DFT results

orthorhombic Co2K3Cl2F5 [No. 44] was studied in r2SCAN+U, where its volume equals 16.8 Å³/atom.

cubic Al2CoNb3C [No. 227] was studied in r²SCAN, where its volume equals 13.9 Å³/atom.

tetragonal Sn3GaRh4Ca2 [No. 115] was studied in r²SCAN, where its volume equals 20.5 Å³/atom.

In experiments on MnB2 (P6/mmm), the volume is 7.92 Å³/atom (diffraction). ReB2-type MnB2 [No. 194] was studied in r²SCAN, where its volume equals 7.7 Å³/atom.

Within r²SCAN, rhombohedral SrScB2O6 [No. 148] is found to have a volume of 12.2 Å³/atom.

orthorhombic GaIn2Ti3 [No. 65] was studied in r²SCAN, where its volume equals 17.9 Å³/atom.

Within r²SCAN, cubic ZnPtCoTi [No. 216] is found to have a volume of 13.7 Å³/atom.

Within r²SCAN, monoclinic TaAm2ScO6 [No. 14] is found to have a volume of 13.1 Å³/atom.

tetragonal Pt5MnSi [No. 123] was studied in r²SCAN, where its volume equals 15.2 Å³/atom.

monoclinic Ni2La5Ge5 [No. 12] was studied in r²SCAN, where its volume equals 24.1 Å³/atom.

MgSb [Pnma] was studied in r2SCAN+rVV10, where its volume equals 27.6 Å³/atom.

Within r2SCAN+U, monoclinic TaFeO4 [No. 12] is found to have a volume of 12.8 Å³/atom.

cubic PtRhSr6Ba2 [No. 225] was studied in r²SCAN, where its volume equals 44.9 Å³/atom.

monoclinic In2KF8 [No. 12] was studied in r²SCAN, where its volume equals 13.0 Å³/atom.

Tl3Pb2CrSe6 [C2/m] was studied in r2SCAN+rVV10, where its volume equals 26.6 Å³/atom.

rhombohedral TaRb2Po3O12 [No. 166] was studied in r²SCAN, where its volume equals 17.1 Å³/atom.

Experimentally, Cu4SrAs2 (R-3m) has a volume of 17.08 Å³/atom (diffraction). rhombohedral Cu4SrAs2 [No. 166] was studied in r²SCAN, where its volume equals 16.8 Å³/atom.

rhombohedral NiCo2Fe6Y3 [No. 166] was studied in r²SCAN, where its volume equals 15.5 Å³/atom.

Within r2SCAN+rVV10, trigonal Pb2Cs3Cl9 [No. 164] is found to have a volume of 31.9 Å³/atom.

Within r2SCAN+rVV10, monoclinic VMnSe4 [No. 12] is found to have a volume of 20.7 Å³/atom.

Within r²SCAN, hexagonal PdY2Si3 [No. 191] is found to have a volume of 19.5 Å³/atom.

monoclinic Ir2EuBa3O9 [No. 15] was studied in r²SCAN, where its volume equals 14.9 Å³/atom.

monoclinic URb2Br4F2 [No. 12] was studied in r2SCAN+U, where its volume equals 31.4 Å³/atom.

Within r2SCAN+U, KNi2(SeO4)2(OH)·H2O [Cm] is found to have a volume of 11.2 Å³/atom.

Within r²SCAN, tetragonal Ga2CuZr [No. 123] is found to have a volume of 16.0 Å³/atom.

Within r²SCAN, tetragonal MgSc [No. 129] is found to have a volume of 23.7 Å³/atom.

FrPaCl6 [R-3m] was studied in r2SCAN+rVV10, where its volume equals 34.9 Å³/atom.

monoclinic YHoTl2Se4 [No. 10] was studied in r2SCAN+rVV10, where its volume equals 28.3 Å³/atom.

monoclinic Mn3Na3GeO8 [No. 12] was studied in r2SCAN+U, where its volume equals 11.3 Å³/atom.

Within r²SCAN, monoclinic Al2AuLa8 [No. 12] is found to have a volume of 31.7 Å³/atom.

orthorhombic AgRh2La2 [No. 71] was studied in r²SCAN, where its volume equals 22.4 Å³/atom.

Within r²SCAN, tetragonal GaNbZr2 [No. 123] is found to have a volume of 19.6 Å³/atom.